DFT results

We ran HSE06@PBE on zinc-blende GaAs [F-43m] and found that its calculated smallest direct gap is 0.864 eV. Experiment gives it a band gap of 1.43 eV (sphalerite, at Γ).
When Mg2 Sb1 Se2 [#194] is calculated with r2SCAN+D3(BJ) (remark: doubtful), the density of states within about 0.2 eV of the Fermi level is 0.699 states/eV per atom.
We ran GFN1-xTB (tight binding) on ordered In0.5Ga0.5N [#156] (P3m1 configuration, 25% heteroatomic pairs) and found that its volume is 15.0 Å³ per atom.
We ran GW (G₀W₀@PBE) on Si2N2O [Cmc21] (-2% uniaxial strain along [100]) and found that its calculated smallest direct gap is 7.103 eV.
We ran DFT-PBEsol on Ge1 Mg4 O8 Si1 [#156] (+0.75% equibiaxial strain in (10-10)) and found that its volume is 10.8 Å³ per atom.
We ran rVV10 on ordered W0.25Mo0.75Te2 [#187] (+2% strain applied along the [1-100] axis) and found that its calculated band gap is 0.64 eV.
We ran DFT-PBEsol on ordered Mg0.5Zn0.5O [#156] (+2% strain applied along the [0001] axis) and found that its volume is 11.9 Å³ per atom.
When Mg1 S2 Sr1 [#166] (+2% strain along the [11-20] axis, no transverse cell relaxation) is calculated with DFT-PBE, the lowest optical phonon at the zone centre (negative if imaginary) is 118.3 cm⁻¹.
When C3 Ge5 [#156] is calculated with GFN1-xTB (tight binding) (remark: without LO-TO splitting), the top optical phonon is 917 cm⁻¹.
We ran rev-vdW-DF2 on ordered Hf0.5Ti0.5O2 [#12] (+0.8% equibiaxial strain in (001)) and found that its mean electron mass is 0.85 electron masses.
We ran DFT-PBEsol on body-centered cubic Ta and found that its lattice constant a is 3.284 Å, its density is 16.96 g/cm³, its mean distance to the nearest neighbour is 2.844 Å and its shortest distance from Ta to another atom is 2.844 Å. In the lab, it shows a = 3.31 Å (bcc) and a density of 16600 kg/m³ (at STP).
When Sn1 Ta3 [#194] is calculated with DFT-PBE (remark: doubtful: it includes the strain energy of another functional's geometry), the energy of formation is 0.11 eV per atom.
When O3 W1 [#113] (+2.4% (001) biaxial strain, out-of-plane dimension fixed) is calculated with PET-OMAD-S (machine-learned potential), the energy relative to the unstrained cell is 16.31 meV/atom and the mean in-plane stress, positive in tension is 6.962 GPa.
When Mo4SSe5Te2 [P3m1] (-0.8% biaxial strain in the (0001) plane) is calculated with PBE+D3(BJ), the hole mass (harmonic mean over directions) is 1.105 m_e, the energy relative to the unstrained cell is 1.932 meV/atom and the mean in-plane stress, positive in tension is -1.733 GPa.
We ran DFT (LDA) on ordered Ge0.5Sn0.5O2 [#31] and found that its hole mass (harmonic mean over directions) is 1.512 m_e.
We ran rev-vdW-DF2 on Bi3SbSe3Te3 [R3m] (remark: doubtful: it includes the strain energy of another functional's geometry) and found that its energy of formation is -0.30 eV per atom.
When tetrataenite (FeNi) (-3% strain applied along the [110] axis) is calculated with DFT-PBEsol, the lattice constant a is 2.451 Å, the lattice constant c is 3.564 Å, the density is 8.896 g/cm³, the mean distance to the nearest neighbour is 2.451 Å, the shortest distance from Fe to its first shell of neighbours is 2.451 Å and the longest distance from Fe to its first shell of neighbours is 2.513 Å. Measurements on unstrained FeNi (tetrataenite, P4/mmm) find a density of 8.28 g/cm³. Measurements on unstrained FeNi (tetrataenite, tetraauricupride type, P4/mmm) find a = 2.533, c = 3.582 Å (primitive tetragonal cell, Z=1).
We ran DFT-PBE on O9 Ru2 Sn1 Sr3 [#65] (+1.5% (001) biaxial strain, out-of-plane dimension fixed) and found that its net moment is 0.28 μB per atom.
We ran AM05 on Cu3Au-type ZnPt3 and found that its volume is 14.4 Å³ per atom. Measurements on it find a volume of 14.75 Å³/atom (diffraction).
When calcite-type VBO3 (+0.5% equibiaxial strain in (0001)) is calculated with DFT-PBE, the density of states within about 0.2 eV of the Fermi level is 0.437 states/eV per atom, the spin polarisation near the Fermi level is 100 %, the largest spin moment on one atom is 1.601 μB, the energy relative to the unstrained cell is 0.554 meV/atom and the mean in-plane stress, positive in tension is 2.002 GPa.
When Ta3Nb5N8 [P3m1] (+1.5% uniaxial strain along [0001], other dimensions held) is calculated with DFT-r2SCAN, the mean distance to the nearest neighbour is 2.240 Å, the shortest distance from N to its first shell of neighbours is 2.235 Å and the longest distance from N to its first shell of neighbours is 2.254 Å.
We ran PET-OMAD-S (machine-learned potential) on LiLaW2O8 [I-4] (-3% biaxial strain in the (001) plane, other dimensions held) and found that its energy relative to the unstrained cell is 12.75 meV/atom and its mean in-plane stress, positive in tension is -5.683 GPa.
When a two-dimensional structure of S2 V1 is calculated with DFT-PBE, the mean distance to the nearest neighbour is 2.359 Å, the height between the outermost atoms is 2.946 Å, the lattice constant a is 3.191 Å and the mean distance from the V site to its 6 nearest neighbours is 2.359 Å.
We ran HSE06@PBE on β-Y2Si2O7 (+1.5% (100) biaxial strain, out-of-plane dimension fixed) and found that its calculated band gap is 6.59 eV.
When In3 Sb1 [#25] (-1.2% equibiaxial strain in (100)) is calculated with DFT-PBEsol, the calculated band gap is 0.00 eV.
We ran AM05 on NiH [Fm-3m] and found that its mean Fermi velocity is 4.299 10⁵ m/s, its shear modulus (Hill average) is 82.47 GPa, its Young's modulus (Hill average) is 220.4 GPa, its elastic constant C11 is 329.9 GPa, its elastic constant C12 is 171.2 GPa and its elastic constant C44 is 84.61 GPa.
When Fe3 Mn5 Pt8 [#38] is calculated with PET-OMat-S (machine-learned potential) (remark: not the ground state), the shear modulus (Hill average) is 78.77 GPa and the Young's modulus (Hill average) is 204.5 GPa.
We ran GFN1-xTB (tight binding) on ordered Ge0.5Si0.5C [#160] (+1% (11-20) biaxial strain, out-of-plane dimension fixed) and found that its energy relative to the unstrained cell is 3.317 meV/atom and its mean in-plane stress, positive in tension is 4.405 GPa.
When I4 S2 Sb4 Se1 Te1 [#6] is calculated with MS2, the calculated smallest direct gap is 1.235 eV.
We ran DFT-r2SCAN on Br2 Mg1 [#136] and found that its volume is 26.8 Å³ per atom.
We ran DFT-PBE on Co1 Ge6 Ni2 [#139] and found that its lowest optical phonon at the zone centre (negative if imaginary) is 79.58 cm⁻¹.
When Ba1 Ge1 [#63] (+2% strain along the [001] axis, no transverse cell relaxation) is calculated with DFT-PBEsol (remark: doubtful), the mean Fermi velocity is 3.275 10⁵ m/s.